First-principles data

orthorhombic Na2PtTe2 (space group Cmc2_1) by DFT-r2SCAN -> formation energy -0.82 eV per atom
rhombohedral RuTcI6 (space group R3) by r²SCAN+rVV10 -> formation energy -0.19 eV per atom
cubic LiCaAuGe (space group F-43m) by DFT-r2SCAN -> formation energy -0.45 eV per atom
rhombohedral Ba3Lu4O9 (space group R32) by DFT-PBE -> formation energy -3.16 eV per atom
monoclinic NaCu2InI6 (space group C2) by r²SCAN+rVV10 -> formation energy -0.58 eV per atom
KBi2O3Cl (space group P6mm) by r²SCAN+rVV10 -> formation energy -1.47 eV per atom
Cs2AgNiF6 (space group C2/m) by r²SCAN+U -> formation energy -2.34 eV per atom
monoclinic NaCoCl3 (space group Cc) by DFT-PBE -> formation energy -1.08 eV per atom
Lu2(CN2)3 (space group R32) by r²SCAN+rVV10 -> formation energy -0.89 eV per atom
tetragonal Nb5Sb4 (space group I4/m) by DFT-PBE -> formation energy -0.31 eV per atom
tetragonal Nb4Co4Si7 (space group I4/mmm) by DFT-r2SCAN -> formation energy -0.64 eV per atom
trigonal LiAsO3 (space group P-31m) by r²SCANh -> formation energy -1.65 eV per atom
Pr5C2Cl9 (space group P-1) by r²SCAN+rVV10 -> formation energy -2.23 eV per atom
Cs2InCrCl6 (space group Cmmm) by r²SCAN+U -> formation energy -1.74 eV per atom
LiGaS2 (space group I-42d) by r²SCAN+rVV10 -> formation energy -1.19 eV per atom
monoclinic Ca3Y5Ni4Si8 (space group Pm) by DFT-r2SCAN -> formation energy -0.77 eV per atom
ZnHf3P2N8 (space group R-3m) by DFT-r2SCAN -> formation energy -0.93 eV per atom
monoclinic Bi5Se2S3I5 (space group Cm) by r²SCAN+D4 -> formation energy -0.47 eV per atom; vs measured: BiS0.6Se0.4I (alloy, Pnma): formation enthalpy = -111.6 kJ/mol (298 K, EMF of concentration cells)
orthorhombic LiCa2RhN2 (space group Pmmm) by DFT-r2SCAN -> formation energy -0.72 eV per atom
tetragonal Fe3Rh (space group P4/mmm) by DFT-r2SCAN -> formation energy -0.15 eV per atom
Sr2CaNbN3 (space group P21/m) by DFT-r2SCAN -> formation energy -1.10 eV per atom
monoclinic Bi2RhS4Cl (space group C2/m) by r²SCAN+rVV10 -> formation energy -0.62 eV per atom
hexagonal FeV3O9 (space group P6_3/m) by r²SCAN+U -> formation energy -2.17 eV per atom
rhombohedral Y3CoNi8 (space group R-3m) by DFT-r2SCAN -> formation energy -0.30 eV per atom
cubic LiCu3ZrS4 (space group P-43m) by DFT-r2SCAN -> formation energy -0.94 eV per atom
Cs2Sr(O2)2 (space group I-42d) by DFT-r2SCAN -> formation energy -1.58 eV per atom
orthorhombic Zr3O4S2 (space group Imm2) by DFT-r2SCAN -> formation energy -3.02 eV per atom
orthorhombic Ag2PbSiSe4 (space group I222) by r²SCAN+rVV10 -> formation energy -0.40 eV per atom
A15 Cr3Os by DFT-PBE -> formation energy 0.03 eV per atom
triclinic Y2Pt3Si (space group P-1) by DFT-r2SCAN -> formation energy -1.27 eV per atom
Cs2TiW3O12 (space group R-3m) by DFT-r2SCAN -> formation energy -2.56 eV per atom
Sc3SiC4 (space group Immm), no spin by DFT-r2SCAN -> formation energy -0.47 eV per atom